Simulation summary

Al2LaLuO6 (R32, no. 155) (+2% biaxial strain in the (0001) plane) was studied in DFT-PBE (remark: doubtful), where its energy relative to the unstrained structure equals 11.21 meV/atom.

ReS4W (P-6m2, no. 187) was studied in DFT-PBE (remark: doubtful: it includes the strain energy of another functional's geometry), where its E_f equals -0.56 eV per atom.

Within PET-OMat-S (machine-learned potential), Ni2PbZn (Fm-3m, no. 225) is found to have an E_f of 0.10 eV per atom.

Hf2Si3C5 (R3m) was studied in rev-vdW-DF2, where its electronic DOS in a window of about ±0.2 eV centered on the Fermi energy equals 0.275 states/eV per atom.

Within vdW-DF-cx, corundum-type vanadium(III) oxide (R-3c, no. 167) (+2% uniaxial strain along [1-100]) is found to have an electronic DOS in a window of about ±0.2 eV centered on the Fermi energy of 0.974 states/eV per atom and a max. atomic spin moment ms of 1.240 Bohr magnetons. Experiment gives unstrained V2O3 (R-3c) an ordered moment of 1.2 μB (for V).

Within DFT-PBEsol, CsSi (I41/acd) is found to have a mean atomic volume of 35.7 Å^3/atom. Measurements on CsSi (P-43n) find a volume of 38.53 Å³/atom (293 K, diffraction).

Within rev-vdW-DF2, GeBiSbSe4 (R3m) is found to have a lattice constant a of 4.061 Å, a c of 39.24 Å, a D_calc of 6.394 g cm⁻³ and an average nearest-neighbor distance of 2.812 Å.

Within MACE-MPA-0 (machine-learned potential), BaSrTiSnO6 (F-43m) is found to have a lowest optical-branch frequency at the BZ center (negative for an imaginary mode) of -65.75 1/cm.

Within DFT-PBEsol, Cd5S2Se2Te (Imm2, no. 44) (remark: doubtful: the gap is so narrow that the bands may be inverted) is found to have an electron effective mass m* of 0.06 mₑ.

Cu2FeSnS4 (CFTS) (Fmm2, no. 42) was studied in LAK, where its max. atomic spin moment ms equals 3.400 Bohr magnetons.

A two-dimensional crystal of SnTe4Zr was studied in WC, where its electronic DOS in a window of about ±0.2 eV centered on the Fermi energy equals 0.357 states/eV per atom.

Ag6Cu8NiPt (Pm, no. 6) (+1.2% biaxial strain in the (010) plane) was studied in PET-OMAD-S (machine-learned potential), where its mean atomic volume equals 13.8 Å^3/atom.